Relaxed structures from a DFT study of interstitial Al in InP (F-43m)

They can include metastable forms, forms that only their symmetry keeps from distorting, and reference structures, such as a clean host or a free molecule. Many lattices were held, and may come from another functional.

A supercell with the defect (1 Al, 32 In and 32 P atoms, charge +2, net moment 1 μB), relaxed in r2SCAN:
65
Lattice="0 11.8937 0 -11.8937 0 0 0 0 11.8937" pbc="T T T"
Al -8.92 0 0
In -5.77 -0.001 0
In -0.176 -0.001 0
In -2.973 2.998 0
In -8.92 3.149 0
In -5.921 5.946 0
In -0.026 5.946 0
In -8.92 8.743 0
In -2.973 8.894 0
P -10.338 1.417 1.418
P -7.502 10.475 1.418
P -4.424 1.515 1.516
P -7.404 4.496 1.516
P -1.485 4.458 1.488
P -10.436 7.397 1.516
P -4.462 7.435 1.487
P -1.523 10.377 1.516
In -2.973 0 3
In -5.937 2.982 2.983
In -0.014 2.987 2.988
In -8.92 5.946 2.999
In -2.973 5.947 2.984
In -5.933 8.906 2.988
In -0.009 8.911 2.983
In -8.92 -0.001 3.15
P -7.404 1.516 4.496
P -1.485 1.487 4.459
P -10.407 4.458 4.459
P -4.458 4.462 4.463
P -7.433 7.435 4.459
P -1.489 7.431 4.462
P -10.436 10.377 4.496
P -4.462 10.406 4.459
In -5.921 0 5.947
In -0.025 0 5.947
In -8.92 2.999 5.947
In -2.973 2.983 5.947
In -5.937 5.947 5.947
In -0.01 5.947 5.947
In -8.92 8.894 5.947
In -2.973 8.91 5.947
P -10.436 1.515 7.398
P -4.461 1.487 7.435
P -7.433 4.458 7.435
P -1.489 4.462 7.432
P -10.407 7.435 7.436
P -4.458 7.431 7.431
P -7.404 10.377 7.398
P -1.485 10.406 7.435
In -8.92 -0.001 8.744
In -2.973 0 8.895
In -5.932 2.987 8.906
In -0.009 2.982 8.911
In -8.92 5.946 8.895
In -2.973 5.947 8.911
In -5.938 8.911 8.911
In -0.014 8.906 8.906
P -1.522 1.515 10.378
P -10.436 4.495 10.378
P -4.461 4.458 10.407
P -7.404 7.397 10.378
P -1.485 7.435 10.407
P -4.424 10.377 10.378
P -7.502 1.417 10.476
P -10.338 10.475 10.476

A supercell with the defect (1 Al, 108 In and 108 P atoms, charge +2, net moment 1 μB), relaxed in r2SCAN:
217
Lattice="0 17.8406 0 -17.8406 0 0 0 0 17.8406" pbc="T T T"
Al -14.866 0.002 -0.002
In -11.704 0.001 -0.001
In -5.947 -0.001 0.001
In -0.188 -0.001 0.001
In -3.007 2.993 0.006
In -14.866 3.164 -0.001
In -5.947 5.959 0
In -0.021 5.98 0.006
In -14.868 8.92 0.001
In -8.908 8.92 0
In -2.986 8.92 0
In -11.874 11.86 0.006
In -5.947 11.881 0
In -14.868 14.68 0.001
In -8.887 14.846 0.006
P -16.281 1.417 1.414
P -13.45 16.427 1.414
P -10.358 1.519 1.519
P -4.467 1.488 1.489
P -13.348 4.509 1.519
P -7.424 4.472 1.492
P -1.484 4.456 1.477
P -16.356 7.441 1.489
P -10.395 7.443 1.492
P -4.46 7.433 1.49
P -13.379 10.399 1.489
P -7.435 10.408 1.49
P -1.499 10.397 1.493
P -16.386 13.332 1.519
P -10.411 13.383 1.477
P -4.47 13.368 1.493
P -1.535 16.321 1.519
P -7.427 16.351 1.489
In -3.007 0.005 2.994
In -11.882 2.985 2.985
In -5.947 2.98 2.98
In -0.018 2.994 2.991
In -2.974 5.948 2.979
In -14.873 5.98 2.995
In -8.914 5.953 2.979
In -11.887 8.92 2.98
In -5.947 8.92 2.978
In -0.007 8.92 2.98
In -14.862 11.86 2.994
In -8.92 11.893 2.979
In -2.98 11.887 2.979
In -11.873 14.849 2.991
In -5.947 14.86 2.98
In -0.013 14.854 2.987
In -8.887 17.834 2.995
In -14.868 -0.001 3.161
P -13.349 1.518 4.508
P -7.424 1.492 4.472
P -1.482 1.476 4.455
P -16.344 4.456 4.457
P -10.402 4.466 4.465
P -4.458 4.461 4.461
P -13.375 7.443 4.472
P -7.432 7.435 4.464
P -1.488 7.431 4.461
P -16.36 10.397 4.472
P -10.406 10.409 4.461
P -4.463 10.404 4.464
P -13.391 13.385 4.455
P -7.436 13.379 4.461
P -1.494 13.373 4.467
P -16.386 16.321 4.508
P -4.47 16.348 4.472
P -10.411 16.364 4.457
In -2.974 2.979 5.947
In -0.005 5.948 5.948
In -11.888 11.894 5.947
In -8.92 14.862 5.948
In -5.947 0 5.959
In -0.021 0.005 5.98
In -14.873 2.993 5.981
In -8.915 2.979 5.952
In -11.888 5.953 5.952
In -5.946 5.95 5.95
In -14.867 8.92 5.959
In -8.917 8.922 5.95
In -2.977 8.918 5.95
In -5.948 11.89 5.95
In -0.006 11.887 5.954
In -14.862 14.846 5.98
In -2.98 14.861 5.954
In -11.874 17.835 5.981
P -16.356 1.488 7.441
P -10.395 1.492 7.442
P -4.459 1.49 7.432
P -13.375 4.472 7.443
P -7.432 4.464 7.435
P -1.488 4.461 7.432
P -16.357 7.433 7.433
P -10.403 7.435 7.435
P -4.461 7.434 7.434
P -13.377 10.408 7.432
P -7.433 10.406 7.435
P -1.491 10.404 7.436
P -16.36 13.368 7.443
P -10.406 13.379 7.432
P -4.463 13.376 7.436
P -1.499 16.348 7.443
P -13.379 16.351 7.441
P -7.435 16.35 7.433
In -14.868 -0.001 8.921
In -8.908 0 8.92
In -2.986 0 8.92
In -11.887 2.98 8.919
In -5.947 2.979 8.92
In -0.006 2.98 8.921
In -14.867 5.959 8.92
In -8.917 5.95 8.922
In -2.977 5.95 8.919
In -11.888 8.92 8.92
In -5.947 8.92 8.92
In -0.004 8.92 8.921
In -14.867 11.881 8.92
In -8.917 11.89 8.919
In -2.977 11.89 8.922
In -11.887 14.861 8.921
In -5.947 14.863 8.92
In -0.007 14.861 8.92
P -13.378 1.489 10.399
P -7.435 1.49 10.408
P -1.498 1.492 10.397
P -16.359 4.472 10.398
P -10.406 4.461 10.409
P -4.462 4.464 10.405
P -13.377 7.432 10.408
P -7.433 7.435 10.406
P -1.49 7.435 10.405
P -16.357 10.408 10.408
P -10.403 10.405 10.405
P -4.461 10.406 10.406
P -13.375 13.369 10.397
P -7.432 13.377 10.405
P -1.488 13.379 10.409
P -10.395 16.348 10.398
P -16.356 16.352 10.4
P -4.46 16.35 10.408
In -11.874 0.006 11.859
In -5.947 0 11.882
In -14.862 2.993 11.859
In -8.919 2.979 11.893
In -2.979 2.979 11.888
In -11.887 5.947 11.893
In -5.948 5.95 11.89
In -0.005 5.953 11.888
In -14.867 8.92 11.882
In -8.917 8.919 11.89
In -2.977 8.922 11.89
In -11.888 11.888 11.888
In -5.946 11.89 11.89
In -0.005 11.893 11.893
In -14.873 14.846 11.86
In -8.914 14.862 11.888
In -2.974 14.862 11.893
In -0.021 17.834 11.86
P -16.386 1.519 13.331
P -13.348 16.322 13.331
P -10.411 1.475 13.384
P -4.469 1.492 13.369
P -13.392 4.456 13.384
P -7.435 4.461 13.379
P -1.492 4.466 13.375
P -16.359 7.443 13.369
P -10.406 7.432 13.379
P -4.462 7.435 13.377
P -13.375 10.398 13.369
P -7.432 10.405 13.377
P -1.488 10.409 13.379
P -16.344 13.383 13.384
P -10.401 13.375 13.375
P -4.458 13.379 13.379
P -7.424 16.348 13.369
P -1.484 16.364 13.384
In -14.866 0.001 14.677
In -8.886 0.006 14.848
In -11.873 2.994 14.847
In -14.862 5.981 14.847
In -14.873 11.86 14.847
In -0.018 14.849 14.847
In -3.008 17.835 14.847
In -5.946 2.98 14.861
In -0.012 2.985 14.856
In -8.92 5.947 14.861
In -2.979 5.953 14.862
In -11.887 8.922 14.861
In -5.947 8.92 14.862
In -0.006 8.92 14.861
In -8.914 11.888 14.862
In -2.974 11.893 14.861
In -11.882 14.855 14.856
In -5.947 14.861 14.861
P -1.535 1.518 16.323
P -16.386 4.509 16.322
P -4.469 4.472 16.348
P -1.498 7.443 16.348
P -10.395 10.398 16.348
P -13.349 13.332 16.323
P -7.424 13.369 16.348
P -10.358 16.322 16.322
P -13.448 1.42 16.421
P -7.425 1.489 16.352
P -10.411 4.456 16.366
P -13.378 7.442 16.352
P -7.435 7.433 16.35
P -16.356 10.399 16.352
P -4.459 10.408 16.35
P -1.482 13.385 16.364
P -16.281 16.427 16.424
P -4.467 16.351 16.352
In -8.886 2.993 17.835
In -11.874 5.981 17.835
In -0.021 11.86 17.835
In -3.007 14.846 17.835

A supercell with the defect (1 Al, 32 In and 32 P atoms, charge +2, net moment 1 μB), relaxed in HSE06 with r2SCAN's correction to the forces for the k-mesh:
65
Lattice="0 11.8446 0 -11.8446 0 0 0 0 11.8446" pbc="T T T"
In -5.754 -0.001 0.001
In -0.171 0 0
In -2.962 2.983 0.001
In -8.884 3.13 0
In -5.9 5.921 0.001
In -0.022 5.921 0.001
In -8.884 8.712 0
In -2.962 8.861 0.001
Al -8.886 11.842 0.002
P -10.304 1.423 1.421
P -7.46 10.424 1.421
P -4.408 1.509 1.507
P -1.479 4.443 1.478
P -7.374 4.476 1.507
P -10.39 7.371 1.507
P -4.441 7.405 1.478
P -1.513 10.338 1.507
In -2.962 -0.001 2.984
In -5.915 2.968 2.971
In -0.024 2.983 2.986
In -8.884 5.921 2.984
In -2.962 5.922 2.971
In -5.901 8.859 2.986
In -0.01 8.874 2.971
In -8.883 0 3.132
P -1.48 1.479 4.441
P -10.362 4.443 4.44
P -4.439 4.445 4.443
P -7.404 7.404 4.441
P -1.482 7.402 4.443
P -4.441 10.366 4.44
P -7.374 1.509 4.475
P -10.39 10.338 4.473
In -5.9 -0.001 5.923
In -0.022 -0.001 5.923
In -8.884 2.984 5.924
In -2.962 2.97 5.923
In -5.913 5.921 5.923
In -0.01 5.922 5.923
In -8.885 8.861 5.923
In -2.962 8.873 5.923
P -10.39 1.509 7.369
P -4.441 1.481 7.402
P -7.402 4.442 7.403
P -1.481 4.445 7.4
P -10.362 7.405 7.402
P -4.439 7.402 7.4
P -7.374 10.337 7.369
P -1.479 10.367 7.402
In -8.884 -0.001 8.715
In -2.962 -0.001 8.861
In -5.902 2.981 8.864
In -0.009 2.968 8.877
In -8.884 5.921 8.861
In -2.962 5.922 8.874
In -5.915 8.874 8.876
In -0.024 8.859 8.862
P -1.514 1.509 10.336
P -10.39 4.476 10.336
P -7.374 7.369 10.335
P -4.408 10.337 10.335
P -7.462 1.421 10.423
P -4.441 4.442 10.364
P -1.48 7.404 10.365
P -10.304 10.424 10.421

A supercell with the defect (1 Al, 32 In and 32 P atoms, charge +2, net moment 1 μB), relaxed in PBEsol with r2SCAN's correction to the forces for the k-mesh:
65
Lattice="0 11.8636 0 -11.8636 0 0 0 0 11.8636" pbc="T T T"
Al -8.898 0 0
In -5.762 -0.001 0.001
In -0.172 -0.001 0.001
In -2.967 2.99 0.001
In -8.899 3.136 0.001
In -5.908 5.931 0.001
In -0.026 5.931 0.001
In -8.899 8.726 0.001
In -2.967 8.872 0.001
P -10.319 1.423 1.422
P -7.474 10.442 1.422
P -4.412 1.514 1.512
P -1.481 4.449 1.482
P -7.384 4.486 1.512
P -10.409 7.38 1.512
P -4.448 7.416 1.482
P -1.518 10.352 1.512
In -2.967 -0.001 2.992
In -5.925 2.973 2.975
In -0.017 2.981 2.983
In -8.899 5.931 2.992
In -2.967 5.931 2.978
In -5.917 8.881 2.983
In -0.009 8.888 2.975
In -8.899 -0.001 3.138
P -1.481 1.484 4.447
P -10.38 4.449 4.447
P -4.446 4.452 4.45
P -7.413 7.416 4.447
P -1.484 7.414 4.45
P -4.448 10.381 4.447
P -7.384 1.514 4.484
P -10.409 10.352 4.484
In -5.908 -0.001 5.933
In -0.026 -0.001 5.933
In -8.899 2.99 5.933
In -2.967 2.976 5.933
In -5.922 5.931 5.933
In -0.012 5.931 5.933
In -8.899 8.872 5.933
In -2.967 8.886 5.933
P -10.409 1.514 7.378
P -4.448 1.484 7.414
P -7.413 4.449 7.414
P -1.484 4.452 7.412
P -10.38 7.416 7.414
P -4.446 7.414 7.412
P -7.384 10.352 7.378
P -1.481 10.381 7.414
In -8.899 -0.001 8.728
In -2.967 -0.001 8.874
In -5.917 2.981 8.883
In -0.009 2.973 8.89
In -8.899 5.931 8.874
In -2.967 5.931 8.888
In -5.925 8.888 8.89
In -0.017 8.881 8.883
P -1.518 1.514 10.35
P -10.409 4.486 10.35
P -7.384 7.38 10.35
P -4.412 10.352 10.35
P -7.474 1.423 10.44
P -4.448 4.449 10.379
P -1.481 7.416 10.379
P -10.319 10.442 10.44
